First-principles data

| compound | symmetry | case | functional | remark | highest Γ-point phonon frequency [1/cm] | experiment |
|---|---|---|---|---|---|---|
| TiTaW2 | P4mm | - | DFT-PBEsol | without LO-TO splitting | 281 | - |
| PbGaSiH | P3m1 | - | PET-OMat-S (machine-learned potential) | doubtful: it relaxed to a cell whose proportions differ from the given one's by over 8%; without LO-TO splitting | 1227 | - |
| WNbCSi | P3m1 | - | DFT (r2SCAN) | without LO-TO splitting | 633 | - |
| SiC | P3m1 | - | DFT-PBEsol | without LO-TO splitting | 920 | SiC (3-layer polytype, F-43m): highest zone-centre phonon 795 cm⁻¹ (Raman) |
| InAuPdCu | P3m1 | - | DFT-PBEsol | without LO-TO splitting | 204 | - |
| LiAlTe2 | I-42d | - | PET-OMAD-S (machine-learned potential) | without LO-TO splitting | 337 | - |
| Sc2C | P-3m1 | - | PET-OMAD-S (machine-learned potential) | without LO-TO splitting | 481 | - |
| LaLiSi | P63/mmc | - | PET-OMAD-S (machine-learned potential) | without LO-TO splitting | 407 | - |
| MoTaW2 | P4/mmm | - | PET-OMat-S (machine-learned potential) | without LO-TO splitting | 226 | - |
| InBN2 | P-4m2 | - | DFT (LDA) | without LO-TO splitting | 898 | - |
| GaBPSb | P3m1 | - | MACE-MPA-0+D3(BJ) (machine-learned potential) | without LO-TO splitting | 447 | - |
| Al2PSb | P3m1 | - | PET-OMAD-S (machine-learned potential) | without LO-TO splitting | 399 | - |
| delafossite CuAlO2 | R-3m | - | DFT-PBEsol | without LO-TO splitting | 753 | highest zone-centre phonon 767.2 cm⁻¹ (rhombohedral delafossite, Raman spectroscopy) |
| RbSe3Cl | R3m | - | SevenNet-l3i5 (machine-learned potential) | doubtful: it relaxed to a cell whose proportions differ from the given one's by over 8%; without LO-TO splitting | 298 | - |
| InI | Cmcm | at 4 GPa | PET-OMAD-S (machine-learned potential) | without LO-TO splitting | 122 | - |
| Ga-I | - | at 10 GPa | DFT-PBE | without LO-TO splitting | 281 | Ga (Cmce) at ambient pressure: highest zone-centre phonon 246 cm⁻¹ (Raman scattering) |
| rutile GeO2 | P42/mnm | -3.6% biaxial strain in the (001) plane, other dimensions held | CHGNet 0.3.0 (machine-learned potential) | without LO-TO splitting | 845 | unstrained GeO2 (rutile-type, P42/mnm): highest zone-centre phonon 873 cm⁻¹ (300 K, micro-Raman spectroscopy) |
| alpha-quartz SiO2 | P3121 | -1% biaxial strain in the (0001) plane | DFT-PBEsol | without LO-TO splitting | 1138 | unstrained SiO2 (P3221): highest zone-centre phonon 1157 cm⁻¹ (1.5 K, infrared reflectivity fit) |
| hcp Y | - | +1.5% biaxial strain in the (0001) plane | DFT (r2SCAN) | without LO-TO splitting | 161 | - |
| rock-salt ScAs | Fm-3m | at 15 GPa | DFT-PBEsol | without LO-TO splitting | 312 | - |
| α-Ti | - | -0.8% biaxial strain in the (0001) plane | DFT (r2SCAN) | without LO-TO splitting | 172 | - |
| hexagonal WC | P-6m2 | +3% biaxial strain in the (0001) plane | SevenNet-0 (machine-learned potential) | without LO-TO splitting | 428 | - |
| TiSiC2 | P-4m2 | - | PET-OMAD-S (machine-learned potential) | without LO-TO splitting | 802 | - |
| MgAg2In | Fm-3m | - | DFT-PBEsol | without LO-TO splitting | 208 | - |
| AgLi | I41/amd | - | DFT (LDA) | without LO-TO splitting | 385 | - |
| CuS2 | Pa-3 | - | DFT-PBEsol | without LO-TO splitting | 507 | highest zone-centre phonon 512 cm⁻¹ (powder, Raman scattering in a diamond anvil cell) |
| TiNbC2 | P-3m1 | - | DFT-PBEsol | without LO-TO splitting | 661 | - |
| ZrWAl6 | P4/mmm | - | DFT-PBEsol | without LO-TO splitting | 367 | - |
| NiAgCu2 | P4/mmm | - | DFT-PBEsol | without LO-TO splitting | 248 | - |
| rock-salt NaF | Fm-3m | - | PET-OMAD-S (machine-learned potential) | without LO-TO splitting | 236 | highest zone-centre phonon 250.5 cm⁻¹ |
| diamond (C) | - | -1.6% biaxial strain in the (001) plane | DFT-PBEsol | without LO-TO splitting | 1351 | unstrained C (diamond, Fd-3m): highest zone-centre phonon 1332 cm⁻¹ (single crystal, Raman) |
| Al2ScInN4 | R-3m | - | PET-MAD-S 1.6 (machine-learned potential) | without LO-TO splitting | 750 | - |